Simulation summary

crystal; space group; case; functional; remark; atomic volume [A^3/atom]; expt.
AgInSeS; I2₁2₁2₁; -; r2SCAN; -; 26.2; -
Mo₆PtAl; Pm-3; +1.5% axial strain in the [110] direction; PET-OMat-S (machine-learned potential); -; 15.6; -
Ge₃N₄; I-43d; -; PBE; -; 11.6; -
CdHfAs₂O₈; I-4m2; -; PBEsol; -; 12.2; -
BiSbS₃; C2; +2.4% isotropic strain within the (100) plane; PBE+D3(BJ); doubtful: it relaxed to a cell whose proportions differ from the given one's by over 8%; 25.0; -
Mn₆GaGe; P4/mmm; -; PET-OMat-S (machine-learned potential); -; 12.2; -
CuScO₂; P-6m2; -; SevenNet-0 (machine-learned potential); -; 12.7; CuScO2 (P63/mmc): volume 12.77 Å³/atom (100 K, diffraction)
SrCr3Bi4O12; Im-3; -; PBE+U; -; 14.4; -
Ti₃VSi₈; C222; -; CHGNet 0.3.0 (machine-learned potential); -; 13.8; -
Bi₄AsO₄I; C2/m; +1.5% axial strain in the [100] direction; PBEsol; -; 19.7; -
HfTi₃O₈; Cm; -1.5% isotropic strain within the (001) plane; GFN1-xTB (tight binding); -; 11.0; -
GaTaCGe; P3m1; +2% isotropic strain within the (0001) plane; SevenNet-0 (machine-learned potential); doubtful: it relaxed to a cell whose proportions differ from the given one's by over 8%; 17.3; -
CdZn₂Te₃; Cm; Cm configuration, 50% heteroatomic pairs; Stillinger-Weber (force field); -; 30.1; -
η-Zr₄Ru₂N; -; P = 8 GPa; LAK; -; 16.8; -
WReO₆; P4/mmm; -; rev-vdW-DF2; -; 13.5; -
Co₃PtSi₄; R3; -1% axial strain in the [0001] direction; PET-OMat-S (machine-learned potential); -; 11.8; -